First-principles data

With r²SCAN, we obtain for B4CaS7 [Pmn21] a net spin moment of 0.00 μB per atom. With r²SCAN, we obtain for HgNb15N16 [Fmm2] a rigidity modulus of 177 GPa and a Young's modulus E of 444 GPa. Calculations on a dilute Pd solute in Co6Ge2Si [Amm2] with r²SCAN yield an E_sol(Pd) of -0.26 eV, a Pd solution enthalpy at saturation of 0.42 eV and a volume change per Pd solute atom of 5.6 Å³. With r2SCAN+rVV10, we obtain for Ca3Na6O12U2 [C2] a mass per unit volume of 4.79 g cm⁻³, a formation energy with respect to competing phases of 41 meV per atom and a cohesive energy of the solid of 5.39 eV atom⁻¹. With r²SCAN, we obtain for the (131) surface of Nb2Ta3Ti [Cmmm] a surface energy of 2.31 J/m². Calculations on CoTaV [Amm2] with r²SCAN yield a formation enthalpy of -0.16 eV atom⁻¹. Calculations on the (11-1) surface of Cd2Se3TeZn2 [C2] with r²SCAN yield a surface energy of 0.35 J/m². With r²SCAN, we obtain for the (10-14) surface of alpha-AlLiO2 (remark: on (10−14), next to Al and O) a kinetic barrier to dissociative adsorption of H2 gas with the r2SCAN meta-GGA of 0.99 eV, a r2SCAN dissociative adsorption energy of H2 (adjacent fragments) of 0.89 eV and an energy of the H2 dissociation transition state with the r2SCAN functional of 0.99 eV. With r²SCAN, we obtain for Co3PtSc4 [Pmmm] a rigidity modulus of 66 GPa and a Young's modulus E of 165 GPa. Calculations on N2SiSr [Cmce] with r²SCAN yield a mass per unit volume of 4.35 g cm⁻³ and a cohesive energy of the solid of 5.40 eV atom⁻¹. With r2SCAN, from the Fermi surface, we obtain for Al3Pd2U [P6/mmm] an average unscreened plasma frequency of 3.82 eV. In the lab, it shows a plasma energy of 5.46 eV (Optical reflectivity). Calculations on Fe2Ga3 [P-3m1] with r²SCAN (remark: the magnetic order is undecided) yield a maximum magnetic moment on an individual atom of 2.45 μB, a magnetization of 0.00 T, a Fermi-level spin polarization magnitude of 0.00 % and an energy of the lowest non-ferromagnetic order relative to the ferromagnetic state of -1 meV per magnetic atom.